Ir5Al7 (P3m1, No. 156), cell parameters taken from Ir5Co7
functional: HSE
density of states within about 0.4 eV of the Fermi energy: 0.323 states/eV per atom

Lu2Cu2S5 (P4_2/m, No. 84)
functional: HSE
density of states within about 0.4 eV of the Fermi energy: 0.240 states/eV per atom

Nb2IrCo (R-3m, No. 166)
functional: OFR2
density of states within about 0.4 eV of the Fermi energy: 1.327 states/eV per atom
largest single-site spin moment (m_max): 1.479 Bohr magnetons

Nb2Ta2S5Se3 (P3m1), at 3 GPa
functional: r²SCAN+D3(BJ)
density of states within about 0.4 eV of the Fermi energy: 0.479 states/eV per atom

UPt4B (P6/mmm), +0.5% biaxial strain in the (11-20) plane
functional: rMS-RPBEl
remark: doubtful: the cells may be in different spin or electronic states, so their differences needn't come from the stated change
density of states within about 0.4 eV of the Fermi energy: 0.923 states/eV per atom
spin polarization near the Fermi level: 64.50 %
largest single-site spin moment (m_max): 2.192 Bohr magnetons

Ta11Mo (Cmmm, No. 65)
functional: r²SCAN
density of states within about 0.4 eV of the Fermi energy: 1.165 states/eV per atom

V3SbRh12 (Im-3m)
functional: r²SCAN
density of states within about 0.4 eV of the Fermi energy: 0.712 states/eV per atom

In4Sn4SbP3 (P-43m, No. 215)
functional: AM05
remark: doubtful
density of states within about 0.4 eV of the Fermi energy: 0.376 states/eV per atom

TaSe2 (P-6m2), +4.5% biaxial strain in the (0001) plane, other dimensions held
functional: r²SCAN+D3(BJ)
density of states within about 0.4 eV of the Fermi energy: 0.698 states/eV per atom
elastic strain energy: 57.40 meV/atom
⟨σ∥⟩ (tension positive): 8.573 GPa

Nb2WReS8 (Pmm2, No. 25), cell parameters taken from Nb2WReSe8
functional: r²SCAN+rVV10
density of states within about 0.4 eV of the Fermi energy: 0.345 states/eV per atom
spin polarization near the Fermi level: -32.12 %
Voigt–Reuss–Hill shear modulus: 21.68 GPa
Young's modulus (Voigt–Reuss–Hill average): 51.47 GPa
Poisson's ratio from the Hill-averaged bulk and shear moduli: 0.187

Sr2LaFe3O9 (P-3m1, No. 164), under biaxial strain of -1% in the (0001) plane
functional: GGA-PBEsol
density of states within about 0.4 eV of the Fermi energy: 0.327 states/eV per atom
spin polarization near the Fermi level: -52.08 %
largest single-site spin moment (m_max): 2.665 Bohr magnetons
elastic strain energy: 2.699 meV/atom
⟨σ∥⟩ (tension positive): -3.732 GPa
measured: unstrained Sr2LaFe3O9 (P-3c1): ordered moment = 2.53 μB (for Fe, 5 K, neutron powder diffraction)

Nb3W4Mo (I4/mmm, No. 139), under 5 GPa
functional: r²SCAN
density of states within about 0.4 eV of the Fermi energy: 0.498 states/eV per atom